DFT results

| Formula | Symmetry | System | expt. | Method | Remark | Result |
|---|---|---|---|---|---|---|
| GdYO3 | P3m1 | - | - | r2SCAN | - | magnetic moment 1.40 μB per atom |
| TiZr₂HfSe₈ | P4̄m2, #115 | - | - | PBE | - | density 6.119 g/cm³; mean distance to the nearest neighbour 2.665 Å; lattice constant a 4.599 Å; lattice constant c 13.35 Å; mean distance from the Se site to its 2 nearest neighbours 2.665 Å |
| GaIn3N4 | P3m1 | +3.6% shear strain between [11-20] and [0001] | - | PBEsol | - | energy relative to the unstrained cell 2.993 meV/atom; shear stress 1.848 GPa |
| WIn₆O₁₂ | R3̄, #148 | - | - | HSE06 | - | calculated band gap 3.75 eV |
| GaY₃O₆ | Cmc2₁, #36 | under uniaxial strain of +1% in the [001] direction, other dimensions fixed | unstrained GaY3O6 (Cmc21): band gap 5.49 eV (powder, UV-visible absorption) | PBE0@PBE | - | calculated smallest direct gap 6.397 eV |
| In4NPAs2 | R3m | -3% uniaxial strain along [0001] | - | MACE-MPA-0 (machine-learned potential) | - | energy relative to the unstrained cell 6.860 meV/atom; uniaxial stress, positive in tension -2.884 GPa |
| NbTaC₂ | P6̄m2, #187 | (0001) plane strained biaxially by -2.4%, remaining dimensions unchanged | - | r2SCAN+SOC | - | density of states within about 0.2 eV of the Fermi level 0.731 states/eV per atom; mean Fermi velocity 3.652 10⁵ m/s; energy relative to the unstrained cell 30.03 meV/atom; mean in-plane stress, positive in tension -18.25 GPa |
| Cu₂ClBr | P3m1, #156 | - | - | PBEsol | - | volume 20.4 Å³ per atom |
| SnSi₄Ge₅ | I4̄, #82 | - | - | PBEsol | - | lowest optical phonon at the zone centre (negative if imaginary) 92.70 cm⁻¹ |
| orthorhombic CaCl2 | Pnnm | - | - | PBEsol | - | elastic Debye temperature 258.4 K |
| lanthanum ferrite (LaFeO₃) | Pm3̄m, #221 | external pressure of 1.5 GPa | LaFeO3 (orthorhombic perovskite, Pbnm, Pnma) at ambient pressure: density 6.705 g/cm³ (powder, XRD Rietveld refinement) | PBEsol | - | lattice constant a 3.797 Å; density 7.363 g/cm³; mean distance to the nearest neighbour 2.056 Å; shortest distance from Fe to its first shell of neighbours 1.899 Å; longest distance from Fe to its first shell of neighbours 1.899 Å; change in volume -0.811 % |
| AlInCo₄B₄ | Cmmm, #65 | - | - | PBEsol | - | formation energy -0.26 eV per atom |
| InGa2PAs2 | P3m1 | -1.2% uniaxial strain along [1-100] | - | PBE | - | lattice constant a 4.074 Å; lattice constant c 10.14 Å; density 4.916 g/cm³; mean distance to the nearest neighbour 2.467 Å; shortest distance from P to its first shell of neighbours 2.391 Å; longest distance from P to its first shell of neighbours 2.476 Å |
| zinc blende ZnS | F-43m | -1% biaxial strain in the (001) plane | - | Stillinger-Weber (force field) | - | energy relative to the unstrained cell 1.156 meV/atom; mean in-plane stress, positive in tension -0.982 GPa |
| AlNi₂Ag | F4̄3m, #216 | external pressure of 12 GPa | - | PBEsol | - | density of states within about 0.2 eV of the Fermi level 0.528 states/eV per atom; mean Fermi velocity 5.985 10⁵ m/s |
| HT-LCO | - | (112̄0) biaxial strain, ε = -0.5% | - | BLYP | doubtful | electron effective mass 1.53 electron masses |
| La2ZnSnO6 | R-3 | - | - | PBE | - | formation energy -2.50 eV per atom |
| MnSr₂O₄ | I4/mmm, #139 | - | - | HSE06 | - | calculated band gap 2.39 eV |
| SnHfO₄ | Cmmm, #65 | - | - | PBE | - | formation energy -2.59 eV per atom |
| C | - | sheet, +1% uniaxial strain in its plane, at right angles to a shortest lattice vector | - | AIREBO (force field) | - | energy relative to the unstrained cell 2.376 meV/atom; uniaxial stress, positive in tension 3.094 N/m |
| sillimanite (Al₂SiO₅) | - | - | band gap 9.1 eV (single crystal, XPS valence edge plus core-level electron energy loss onset) | HSE06@PBE | - | calculated band gap 7.08 eV |
| SrTiO3 | R3m | +0.75% biaxial strain in the (11-20) plane | unstrained SrTiO3 (Pm-3m): density 5.12 g/cm³ (293 K) | PBE | - | lattice constant c 6.911 Å; density 4.884 g/cm³; mean distance to the nearest neighbour 2.050 Å; shortest distance from O to its first shell of neighbours 1.884 Å; longest distance from O to its first shell of neighbours 2.104 Å; strain normal to the (11-20) plane -0.376 % |
| tungsten(VI) oxide (WO₃) | Cmcm, #63 | ε_[001] = +1.2%, uniaxial | unstrained WO3 (phase not stated): band gap 2.7 eV (indirect, approximate) | PBEsol | - | calculated band gap 1.13 eV |
| Ag₆NAs | P6̄m2, #187 | - | - | PBE | - | density of states within about 0.2 eV of the Fermi level 0.379 states/eV per atom |